Simulation summary

SiC (space group I2₁2₁2₁), (001) in-plane biaxial strain of -1% by PET-OMAD-S (machine-learned potential) -> energy relative to the unstrained cell 2.024 meV/atom, mean in-plane stress, positive in tension -3.014 GPa
SrPbZnO₂ICl (space group Cm) by mBJ -> computed band gap 3.77 eV
Hf2ZrIr6Pt3 (space group C2/m), +0.75% biaxial strain in the (001) plane by LDA -> density of states within about 0.4 eV of the Fermi level 0.552 states/eV per atom
PtNi (space group R-3m), +1% biaxial strain in the (11-20) plane by HSE -> net moment 0.59 μB/atom; vs experiment: unstrained PtNi (disordered, Fm-3m): saturation moment per atom = 0.25 μB (disordered, vibrating sample magnetometer)
MnTe (space group Cmc2₁), (100) in-plane biaxial strain of -2.4% by GGA-PBEsol -> longest distance from Te to its first shell of neighbours 2.652 Å, strain normal to the (100) plane 2.889 %
MgSi₂ (space group R3̄m), constrained to the MgGe₂ lattice by LDA (VWN) -> density of states within about 0.2 eV of the Fermi level 0.294 states/eV per atom, mean Fermi velocity 7.332 10⁵ m/s
La₂Ga₃Ge (space group Pmm2) by PET-MAD-S 1.6 (machine-learned potential) -> lowest optical phonon at the zone centre (negative if imaginary) -90.95 cm⁻¹
TiCu2 (space group Cmcm) by PBEsol+SOC -> density of states within about 0.2 eV of the Fermi level 0.543 states/eV per atom
Li₃PTeSe₃ (space group Cm) by MACE-MPA-0 (machine-learned potential) -> shear modulus (Hill average) 8.39 GPa, Young's modulus (Hill average) 22.38 GPa, Poisson's ratio (Hill average) 0.334, longitudinal speed of sound in a polycrystal 3.146 km/s, transverse speed of sound in a polycrystal 1.571 km/s, elastic Debye temperature 178.5 K
Lu₂InSe (space group R3̄m) by BLYP (remark: doubtful: it includes the strain energy of another functional's geometry) -> energy of formation -0.94 eV/atom
Mg₂AsH (space group R3̄m) by HSE12 -> computed smallest direct gap 3.258 eV
Sc₂GaAlN₄ (space group P4/mmm) by HLE16 -> mean electron mass 0.33 m_e
Lu₂MoO₆ (space group I4̄2m) by GGA-PBEsol -> elastic constant C33 229.5 GPa, elastic constant C44 38.60 GPa, Poisson's ratio (Hill average) 0.353, longitudinal speed of sound in a polycrystal 5.199 km/s, transverse speed of sound in a polycrystal 2.476 km/s, elastic Debye temperature 349.7 K
BeZnCd₂SeTe₃ (space group Amm2) by MS-B86bl -> mean electron mass 0.12 m_e
L12 Pt₃Sn, (001) in-plane biaxial strain of +1% by PET-OMat-S (machine-learned potential) -> volume 16.8 Å³/atom; vs experiment: unstrained Pt3Sn (Pm-3m): volume = 16.00 Å³/atom (diffraction)
Fr₂K₂Br₃Cl (space group Pm) by r²SCAN -> static permittivity 5.5